DFT results

With r2SCAN+U, we obtain for PdNiLi₂O₄ (space group P2/m, no. 10) a mean atomic volume of 9 Å^3/atom.

With r²SCAN, we obtain for Sn₇GaCu₈Mg₈ (space group F4̄3m, no. 216) a shear elastic modulus of 39 GPa and a Young's modulus of 100 GPa.

With r2SCAN, with independent particles, we obtain for CaRe4B4 (space group P42/n) (gap: HSE06, wavelength: 193, period: 100, width: 30, height: 150) a refractive index n of the film at 193 nm of 1.96 and a k_film(193 nm) of 2.09.

With r2SCAN+rVV10, we obtain for InNd₄K₃Te₈ (space group R3̄m, no. 166) (temperature: 300) a lattice contribution to the thermal conductivity at 300 K, maximized over direction (Boltzmann equation, r2SCAN functional) of 1.46 W m-1 K-1, an isotopically pure average lattice thermal conductivity at 300 K (r2SCAN, BTE) of 1.32 W m-1 K-1, a four-phonon contribution to the total scattering rate of heat-carrying phonons at 300 K (dispersion-corrected r2SCAN) of 20 %, a phonon mean free path at 50% cumulative lattice thermal conductivity at 300 K (BTE, r2SCAN) of 10.5 nm, a κ_L along a at 300 K (BTE, r2SCAN) of 1.46 W m-1 K-1 and a κ_lat,b (300 K, BTE, r2SCAN) of 1.46 W m-1 K-1.

Calculations on the (022̄1) face of PdCuTe₂ (space group P3̄m1, no. 164) with GGA-PBEsol yield an electron work function of 4.8 eV.

With PBEsol, with HSE06's band energies, we obtain for NbAuCu₂Te₄ (space group P4̄2m, no. 111) (carriers: holes) a full-matrix-element hole mobility along the axis where it is largest of 860 cm²/Vs, a μ_p in the basal plane of a uniaxial (tetragonal, trigonal or hexagonal) crystal of 690 cm²/Vs, a hole mobility μ_h along the tetragonal, trigonal or hexagonal c axis of 860 cm²/Vs, a hole mobility weighted by the density-of-states effective mass to the power 3/2 of 160 cm²/Vs, a momentum scattering time of holes of 170 fs and a magnitude of the Seebeck coefficient at a hole concentration of 10¹⁸ cm⁻³ in that model of 350 μV/K.

Calculations on ZnCu₂GeTe₄ (space group Pc, no. 7) (temperature: 600, bands: hse06, carriers: holes, doping: 19) with strained cells' levels (r2SCAN, without spin-orbit coupling) yield a hole deformation potential Ξ_h of 2.5 eV.

With r2SCAN+rVV10, we obtain for K₃C₄S (space group P3̄m1, no. 164) a B_0 of 37 GPa.

With r²SCAN, we obtain for NiCo (space group I4₁/amd, no. 141) an E_form of 0.0 eV atom⁻¹.

Calculations on Sc12C5S7 (space group C2/m) with GGA-PBEsol yield an electron-phonon resistivity at 300 K along the direction of highest conductivity of 19.14 micro-ohm cm, an electrical resistivity anisotropy ratio (max/min) of 2.03, a resistivity due to phonon scattering at 77 K, calculated with Ziman's formula of 1.52 micro-ohm cm, a temperature coefficient of the phonon-limited resistivity at 300 K of 0.452 % per K, a Drude transport lifetime τ_tr at T = 300 K of 22.6 fs and a plasma frequency (PBEsol) of 3.06 eV.

With r²SCAN, we obtain for K3IrB (space group P4/nmm) a lowest plasma energy ħω_p over all polarisations of 1.27 eV, a principal plasma energy ratio ħω_p,mid/ħω_p,max of 1, a solar absorptance of a flat surface of 41 %, a visible light transmittance of a film 10 nm thick of 82 %, a localized surface plasmon resonance quality factor −ε_1/ε_2 at 633 nm of 0.93 and a reflectance at 633 nm of 50 %.

With r2SCAN+U, we obtain for WSr₂O₅ (space group P2₁2₁2₁, no. 19) a B_0 of 95 GPa.

Calculations on the (0 1 1) face of GaAcN₂ (space group P2₁2₁2₁, no. 19) with r²SCAN yield an E_surf of 1.1 J m-2.

Calculations on SiO2 (space group R-3c) (temperature: 300) with Boltzmann equation in PET-MAD, on a structure that the potential relaxed and DFT didn't yield a direction-averaged lattice thermal conductivity at 300 K from the phonon BTE with a machine-learning interatomic potential of 19.00 W m-1 K-1, a highest principal lattice thermal conductivity at 300 K from the Peierls–Boltzmann equation with a machine-learned force field of 21.31 W m-1 K-1, a lowest directional lattice thermal conductivity at 300 K from the Boltzmann transport equation with a machine-learning interatomic potential of 17.85 W m-1 K-1, a ratio of κ_L along the most conductive direction to that along the least conductive at 300 K (Boltzmann transport, ML interatomic potential) of 1.19, a mean phonon thermal conductivity κ_ph at 300 K for isotopically pure material (Boltzmann transport, machine-learned force field) of 19.05 W m-1 K-1 and an average fractional linewidth Γ/ω at T = 300 K from the phonon BTE with an ML potential of 0.70 %. Experimentally, SiO2 (amorphous, fused silica (transparent)) has a thermal conductivity of 1.38 W/(m K).

Calculations on the (1 0 3) face of Sn₂Zn₃P₄Te (space group F222, no. 22) with r2SCAN+rVV10 yield an E_surf of 0.8 J m-2.

With r²SCAN, we obtain for MnCrNdB₆ (space group Imm2, no. 44) a mean atomic volume of 9 Å^3/atom.

With r2SCAN with the coupling to phonons, we obtain for Ba3SrSi8 (space group P-3m1) (spin-orbit: if heavy) an electronic heat capacity coefficient calculated with r2SCAN, after any correction for spin-orbit interaction of 8.31 mJ/(mol K²).

With r²SCAN, we obtain for Sn₃ZnO₇ (space group Pmn2₁, no. 31) a shear elastic modulus of 75 GPa and a Young's modulus of 199 GPa.

With GGA-PBEsol, we obtain for W4FeB4 (space group C2/m) a shear elastic modulus of 206 GPa and a Young's modulus of 520 GPa.

Calculations on CuSbTeSe (space group R3m) with GGA-PBEsol yield an E_form of -0.1 eV atom⁻¹.

Calculations on AlAgTlF₇ (space group Imma, no. 74) with r2SCAN+rVV10, without spin-orbit coupling, over all directions yield an electron effective mass m* of 0.70 m0.

With HSE, we obtain for GaLaLi₂S₄ (space group I4̄2m, no. 121) a magnetic moment per atom of 0.0 μ_B/atom.

With r²SCAN, we obtain for SiC (space group P3̄m1, no. 164) a mass density of 3.17 g/cc and a cohesive energy (E_coh) of 6.34 eV atom⁻¹. Measurements on SiC (4-layer polytype, P63mc) find a density of 3.2 g/cm³ (ceramic, sintered, mixed 4H/6H, powder with 1.69 wt% O). Measurements on SiC (phase not stated) find a cohesive energy of 1185 kJ/mol.

With r²SCAN, we obtain for W₇N (space group C2/m, no. 12) a magnetic moment per atom of 0.0 μ_B/atom.

With r²SCAN, we obtain for La₄B₆O₁₅ (space group C2/c, no. 15) a mass density of 5.33 g/cc, a decomposition energy ΔE_d (compound minus competing phases) of 23 meV/atom and a cohesive energy (E_coh) of 7.00 eV atom⁻¹.

Calculations on Al₃B₈ (space group Cmmm, no. 65) with r²SCAN yield a mass density of 2.85 g/cc, a cohesive energy (E_coh) of 5.49 eV atom⁻¹ and a total DOS at the Fermi energy of 0.173 per eV per atom.

With r²SCAN, we obtain for CaTiTa3V2Co2Ru4Sb7 (space group R3m) a κ_L along a at 300 K (BTE, r2SCAN) of 8.87 W m-1 K-1, a κ_lat,b (300 K, BTE, r2SCAN) of 8.87 W m-1 K-1, a c-axis lattice thermal conductivity at 300 K from the Boltzmann transport equation with r2SCAN of 2.60 W m-1 K-1, a phonon mean free path at 50% cumulative lattice thermal conductivity at 300 K (BTE, r2SCAN) of 47.8 nm, an isotopically pure average lattice thermal conductivity at 300 K (r2SCAN, BTE) of 6.84 W m-1 K-1 and a four-phonon scattering rate of heat-carrying phonons normalized to their total rate at 300 K (Boltzmann equation, r2SCAN functional) of 3.3 %.

Calculations on MoO₃ (space group R3c, no. 161) with HSE yield a calculated E_gap of 3.8 eV. Experimentally, MoO3 (Pnma) has a band gap of 2.8 eV (powder, diffuse reflectance).

Calculations on Mg₃TeO₆ (space group R3̄, no. 148) (temperature: 300) with r²SCAN yield a lattice contribution to the thermal conductivity at 300 K, maximized over direction (Boltzmann equation, r2SCAN functional) of 8.40 W m-1 K-1, an isotopically pure average lattice thermal conductivity at 300 K (r2SCAN, BTE) of 8.49 W m-1 K-1, a four-phonon scattering rate of heat-carrying phonons normalized to their total rate at 300 K (Boltzmann equation, r2SCAN functional) of 5.0 %, a phonon mean free path at 50% cumulative lattice thermal conductivity at 300 K (BTE, r2SCAN) of 44.6 nm, a κ_L along a at 300 K (BTE, r2SCAN) of 8.39 W m-1 K-1 and a κ_lat,b (300 K, BTE, r2SCAN) of 8.39 W m-1 K-1.

Calculations on Al₂CuNaTe₄ (space group I4̄2m, no. 121) (element: Cu) with r2SCAN+rVV10 yield a lowest phonon frequency among zone-center optical and cell-doubling modes (dispersion-corrected r2SCAN) of 29 cm⁻¹.

Calculations on CdBi₃Ba₄O₁₂ (space group R3̄c, no. 167) (wavelength: 555, thickness: 200) with r²SCAN yield a CIELAB red–green component of 0.00, a CIE 1976 colour parameter b* of 1, a chroma of 1, a solar absorptance of a flat surface of 80 %, a visible light transmittance of a film 200 nm thick of 11 % and a width of the hyperbolic energy window of 0.00 eV.

With HSE06 with spin-orbit coupling where it matters, averaged at 300 K, over all directions, we obtain for AgK₄PO₄ (space group P2₁/m, no. 11) (carriers: holes) a ⟨m_h*⟩ (HSE06) of 1.19 m0.